First-principles data

We ran PBEsol on Na<sub>2</sub>NiH<sub>4</sub> [I4/mmm] (remark: doubtful) and found that its transverse speed of sound in a polycrystal is 3.291 km/s and its elastic Debye temperature is 508.7 K. When PbCdS2 [P4/mmm] is calculated with r2SCAN+SOC, the formation energy is -0.57 eV per atom. We ran DD-RSH-CAM on KSrAs [P4/nmm] (lattice fixed to that of KSrSb) and found that its theoretical smallest direct gap is 1.371 eV and its median energy of the optical transitions is 3.715 eV. When Co<sub>2</sub>As [I4/mmm] is calculated with r²SCAN, the density is 8.466 g/cm³, the mean distance to the nearest neighbour is 2.307 Å, the lattice constant a is 3.767 Å, the lattice constant c is 5.331 Å and the mean distance from the As site to its 6 nearest neighbours is 2.307 Å. When Co2As (phase not stated) is measured, the density is 8.28 g/cm³. When MnCo<sub>2</sub>Ge [Fm-3m] (-1.6% biaxial strain parallel to (001)) is calculated with TASK, the net magnetic moment is 1.29 μB per atom. Experiment gives unstrained MnCo2Ge (Fm-3m) a saturation moment per atom of 1.27 μB (magnetisation measurement). We ran r²SCAN on Ni<sub>9</sub>ZnBi<sub>2</sub> [P4/mmm] and found that its transverse speed of sound in a polycrystal is 2.467 km/s and its elastic Debye temperature is 352.5 K. We ran r²SCAN on La<sub>2</sub>In<sub>2</sub>Ge [Cmcm] and found that its formation energy is -0.76 eV per atom. When CaPd<sub>5</sub>AlGa [I4mm] is calculated with PBEsol, the formation energy is -0.73 eV per atom. We ran rVV10 on AuAlF<sub>5</sub> [P4/n] and found that its formation energy is -2.35 eV per atom. We ran r²SCAN on C15 ZrFe2 [Fd-3m] (-1% biaxial strain in the (001) plane) and found that its net magnetic moment is 1.10 μB per atom. When unstrained ZrFe2 (Fd-3m) is measured, the net moment is 1.05 μB/atom (at 4.2 K). We ran GW (G0W0 from r2SCAN) on Ge2S3H2 [R-3] (-1.5% biaxial strain in the (0001) plane) and found that its theoretical smallest direct gap is 4.669 eV. We ran SevenNet-l3i5 (machine-learned potential) on ordered Ca<sub>3</sub>Sn<sub>0.5</sub>Si<sub>0.5</sub>O [P4/mmm] and found that its elastic constant C44 is 38.00 GPa, its Poisson's ratio (Hill average) is 0.262, its longitudinal speed of sound in a polycrystal is 5.818 km/s, its transverse speed of sound in a polycrystal is 3.306 km/s and its elastic Debye temperature is 391.1 K.